DFT results

* Sr3TaNb2O9 (space group P-3m1): DFT (r2SCAN) density ρ 6.506 g/cm3, mean nearest-neighbour (NN) spacing 2.171 Å, lattice constant a 5.709 Å, c-axis length 6.995 Å, average distance from Ta to its 6 nearest neighbors 1.997 Å, average distance from Nb to its 6 nearest neighbors 2.030 Å
* monoclinic AlGaIn2N4 (space group #8): DFT (LDA) density ρ 6.218 g/cm3, mean nearest-neighbour (NN) spacing 1.958 Å, lattice constant a 12.14 Å, unit-cell parameter b 3.300 Å, c-axis length 5.757 Å, lattice parameter β (conventional cell) 117.7 degrees
* cubic Al3InAs4 (space group #215): DFT-PBE density ρ 4.132 g/cm3, mean nearest-neighbour (NN) spacing 2.512 Å, lattice constant a 5.839 Å, average distance from Al to its 4 nearest neighbors 2.494 Å
* monoclinic ZrHf2S4Te2 (space group #12): PBE+D3(BJ) density ρ 6.142 g/cm3, mean nearest-neighbour (NN) spacing 2.608 Å, lattice constant a 6.416 Å, unit-cell parameter b 11.13 Å, c-axis length 6.322 Å, lattice parameter β (conventional cell) 95.22 degrees
* Mg4Cd2P2ICl5 (space group I4/mmm): DFT-PBE density ρ 3.541 g/cm3, mean nearest-neighbour (NN) spacing 2.605 Å, lattice constant a 7.921 Å, c-axis length 10.29 Å, average distance from Cl to its 4 nearest neighbors 2.689 Å, average distance from I to its 4 nearest neighbors 2.903 Å
* orthorhombic Be3Ti (space group #71): DFT-PBE density ρ 2.940 g/cm3, mean nearest-neighbour (NN) spacing 2.229 Å, lattice constant a 2.333 Å, unit-cell parameter b 4.262 Å, c-axis length 8.510 Å, average distance from Be to its 12 nearest neighbors 2.488 Å [measured: Be3Ti (R-3m): density = 3.008 g/cm³ (X-ray density)]
* NaGaSi2O6 (space group C2/c): DFT-PBE density ρ 3.730 g/cm3, mean nearest-neighbour (NN) spacing 1.740 Å, lattice constant a 9.718 Å, unit-cell parameter b 8.828 Å, c-axis length 5.342 Å, lattice parameter β (conventional cell) 107.9 degrees [measured: a = 9.553, b = 8.698, c = 5.268 Å (clinopyroxene (beta, low-density form), single crystal, 295 K, single-crystal XRD, on the paper's own axes)]
* triclinic germanium dioxide (GeO2) (space group #1): DFT-PBEsol density ρ 2.963 g/cm3, lattice constant a 5.155 Å, unit-cell parameter b 7.444 Å, c-axis length 7.449 Å [measured: GeO2 (amorphous): density = 3.64 g/cm³]
* trigonal WRbCs3SeO6 (space group #143): DFT (LDA) density ρ 5.013 g/cm3, mean nearest-neighbour (NN) spacing 2.150 Å, lattice constant a 6.478 Å, c-axis length 7.683 Å, average distance from Cs to its 6 nearest neighbors 3.093 Å, average distance from Rb to its 6 nearest neighbors 2.846 Å
* monoclinic Al3GaAs4 (space group #6): DFT (r2SCAN) density ρ 4.092 g/cm3, mean nearest-neighbour (NN) spacing 2.454 Å, lattice constant a 6.587 Å, unit-cell parameter b 4.005 Å, c-axis length 6.928 Å, lattice parameter β (conventional cell) 90.02 degrees
* tetragonal Ni2Co2Fe3Al (space group #107): DFT-PBEsol density ρ 8.030 g/cm3, mean nearest-neighbour (NN) spacing 2.422 Å, lattice constant a 4.033 Å, c-axis length 10.93 Å, average distance from Fe to its 14 nearest neighbors 2.595 Å, average distance from Al to its 14 nearest neighbors 2.601 Å
* tetragonal ZrLi2SiO5 (space group #129): DFT-PBEsol density ρ 3.607 g/cm3, mean nearest-neighbour (NN) spacing 1.807 Å, lattice constant a 6.766 Å, c-axis length 4.288 Å, mean Zr NN distance 1.926 Å